Computed values

intermetallic NaZn2Ga2 [I4/mmm] by LDA -> ΔHf 0.0 eV atom⁻¹
barium copper oxide Ba2CuO3 [Immm] by PBE (remark: doubtful: it includes the strain energy of another functional's geometry) -> ΔHf -1.9 eV atom⁻¹
scandium tantalum lead germanide ScTaPb2Ge2 [C2] by PBE -> ΔHf 0.0 eV atom⁻¹
Pt3S2Se4 [C2/m], 2D form, 1 layer by rev-vdW-DF2 -> ΔHf -0.3 eV atom⁻¹
Sn2PbGe5Te2Se6 [Cm] by r²SCAN+rVV10 (remark: doubtful: it includes the strain energy of another functional's geometry) -> ΔHf -0.2 eV atom⁻¹
Sr2PdZnSi6 [Cm] by PBE -> ΔHf -0.4 eV atom⁻¹
wurtzite MgSe [P63mc] by PBEsol+D3 (remark: doubtful: it includes the strain energy of another functional's geometry) -> ΔHf -1.2 eV atom⁻¹; vs lab value: MgSe (phase not stated): formation enthalpy = -65.2 kcal/mol (298 K)
HfTi2N3 [P-3m1] by PBE -> ΔHf -1.7 eV atom⁻¹
scandium indium gallium nitride ScIn2GaN4 [Cmmm] by revPBE (remark: doubtful: it includes the strain energy of another functional's geometry) -> ΔHf -0.1 eV atom⁻¹
ZrTiAs2Br2 [P2/m] by PBE+D3(BJ) -> ΔHf -0.8 eV atom⁻¹
zinc-blende SiGe [F-43m] by PBE+D2 (remark: doubtful: it includes the strain energy of another functional's geometry) -> ΔHf 0.0 eV atom⁻¹
Sc6AlInN8 [Cm] by PBE (remark: doubtful: it includes the strain energy of another functional's geometry) -> ΔHf -1.5 eV atom⁻¹
KRbCu2Cl3Br3 [Cm] by PBE (remark: doubtful: it includes the strain energy of another functional's geometry) -> ΔHf -1.0 eV atom⁻¹
ScInAl4N6 [Cm] by r2SCAN (remark: doubtful: it includes the strain energy of another functional's geometry) -> ΔHf -1.4 eV atom⁻¹
cadmium mercury selenide CdHg5Se6 [Pm] by SevenNet-0+D3(BJ) (machine-learned potential) -> ΔHf -0.2 eV atom⁻¹
W4Se5Te3 [P3m1] by PET-MAD-S 1.6+D3(BJ) (machine-learned potential) -> ΔHf -0.4 eV atom⁻¹
intermetallic Cu2Al3 [I4/mmm] by PET-MAD-S 1.6 (machine-learned potential) -> ΔHf -0.1 eV atom⁻¹
PbSi5C6 [P31m] by SevenNet-l3i5+D3(BJ) (machine-learned potential) -> ΔHf 0.1 eV atom⁻¹
GeSi2N4 [Pm] by SevenNet-l3i5+D3(BJ) (machine-learned potential) -> ΔHf -0.9 eV atom⁻¹
In5P3As2 [Cm] by PET-OMat-S (machine-learned potential) -> ΔHf -0.2 eV atom⁻¹
SnPbSi6C4Ge4 [Pm] by PBE -> ΔHf 0.4 eV atom⁻¹
BiSbTe3 [R3m] by r²SCAN+D4 (remark: doubtful: it includes the strain energy of another functional's geometry) -> ΔHf -0.2 eV atom⁻¹
hafnium titanium oxide HfTiO4 [I4_1/a] by SCAN (remark: doubtful: it includes the strain energy of another functional's geometry) -> ΔHf -3.6 eV atom⁻¹; vs lab value: HfTiO4 (orthorhombic alpha-PbO2 type, disordered, Pbcn): formation enthalpy = -2034 kJ/mol (powder, 298 K, oxide-melt solution calorimetry with tabulated oxide enthalpies)
Hf2AsO2Cl [P2_1] by LDA (remark: doubtful: it includes the strain energy of another functional's geometry) -> ΔHf -2.5 eV atom⁻¹
Sn2SiGeO8 [Immm] by SevenNet-0 (machine-learned potential) -> ΔHf -1.8 eV atom⁻¹
PbSiGe2 [R3m] by LDA (remark: doubtful: it includes the strain energy of another functional's geometry) -> ΔHf 0.3 eV atom⁻¹
AlIn5WO12 [P1] by TPSS (remark: doubtful: it includes the strain energy of another functional's geometry) -> ΔHf -1.9 eV atom⁻¹
iron cobalt boride FeCoB2 [Amm2] by SevenNet-0 (machine-learned potential) -> ΔHf -0.4 eV atom⁻¹
AlInPAs [Pm] by PET-OMat-S (machine-learned potential) -> ΔHf -0.4 eV atom⁻¹
Tl3AsSeS2 [Cm] by r2SCAN -> ΔHf -0.4 eV atom⁻¹
PbSn4SeTe4 [I4mm] by PBE -> ΔHf -0.3 eV atom⁻¹
niobium tungsten titanium oxide NbWTi2O8 [Pm] by r²SCAN+rVV10 (remark: doubtful: it includes the strain energy of another functional's geometry) -> ΔHf -2.9 eV atom⁻¹